Simulation summary

GeO4Si [#82] was studied in HSE06@PBE, where its theoretical lowest direct band-gap energy E_dir equals 6.572 eV.
hexagonal cadmium telluride was studied in r2SCAN+rVV10, where its theoretical lowest direct band-gap energy E_dir equals 1.069 eV. In the lab, CdTe (P63mc) shows a band gap of 1.47 eV (film, UV-Vis absorption).
tetragonal potassium niobate (+1.6% uniaxial deformation along [100]) was studied in GW (G0W0@LDA), where its theoretical lowest direct band-gap energy E_dir equals 3.654 eV.
C3SiSn [#160] was studied in DFT-PBE, where its theoretical lowest direct band-gap energy E_dir equals 0.307 eV.
Within HSE06@PBE, omeiite (OsAs2) [Pnnm] (+1.5% biaxial strain in the (010) plane) is found to have a theoretical lowest direct band-gap energy E_dir of 1.483 eV.
Within DFT-r2SCAN, CsLaMoO5 [#129] is found to have a theoretical lowest direct band-gap energy E_dir of 3.536 eV.
Ba2O6SeSr [#148] was studied in PBE0@PBE, where its theoretical lowest direct band-gap energy E_dir equals 5.321 eV.
Within DFT-PBEsol, SiO2 [Fddd] is found to have a theoretical lowest direct band-gap energy E_dir of 5.601 eV. As measured, SiO2 (P42/mnm) has an optical gap of 8.75 eV (single crystal, 290 K, optical absorption threshold).
silicon clathrate VIII was studied in HSE06@PBE, where its theoretical lowest direct band-gap energy E_dir equals 2.005 eV. Experiment gives Si (Fd-3m) a smallest direct gap of 3.48 eV.
Within HSE06@PBE, an atomically thin sheet of MgO2Sn (biaxial in-plane strain ε = -2%) is found to have a theoretical lowest direct band-gap energy E_dir of 3.319 eV.
Within DFT-HSE06, titanium dioxide (TiO2) [#154] is found to have a theoretical lowest direct band-gap energy E_dir of 5.085 eV. Experiment gives TiO2 (anatase, I41/amd) a smallest direct gap of 3.5 eV.
Pb2HgB2O6 [R-3m] was studied in mBJ, where its theoretical lowest direct band-gap energy E_dir equals 3.502 eV.